{"compound": "GaNH2", "space_group": "P-3m1", "method": "DD-r²SCANH with spin-orbit coupling", "lowest direct band-to-band transition energy minus band gap in DD-r2SCANH [eV]": 0.00}
{"compound": "Tl₂HfF₆", "space_group": "R3m, rhombohedral", "method": "DFT-HSE06", "calculated energy band gap [eV]": 5.63}
{"compound": "W₃Mn₃C", "space_group": "Fd3̄m, cubic", "method": "DFT-r2SCAN", "rms group velocity of electrons at the Fermi energy [10⁵ m/s]": 2.30, "ω_p²(majority spin) − ω_p²(minority spin) [eV²]": 0.2}
{"compound": "Pb₂GeCl₆", "space_group": "P2₁/c, monoclinic", "method": "r²SCAN+rVV10", "net magnetization [μB per atom]": 0.00}
{"compound": "SrPt₃Al₂", "space_group": "P6/mmm, hexagonal", "method": "DFT-PBEsol", "V/N [Å^3/atom]": 18.0, "lab value": "volume 18.02 Å³/atom (293 K, diffraction)"}
{"compound": "BaMg₂F₆", "space_group": "P4/mmm, tetragonal", "method": "DFT-r2SCAN", "V/N [Å^3/atom]": 14.4}
{"compound": "LaCuOSe", "space_group": "P4/nmm, tetragonal", "method": "HSE06+D3", "calculated minimum direct band gap [eV]": 2.66, "D_calc [g/cm^3]": 7.17, "lab value": "band gap 2.8 eV (ZrCuSiAs type)"}
{"compound": "Cs2HfI6", "space_group": "Fm-3m", "method": "DD-r²SCANH with spin-orbit coupling", "lowest direct band-to-band transition energy minus band gap in DD-r2SCANH [eV]": 0.00}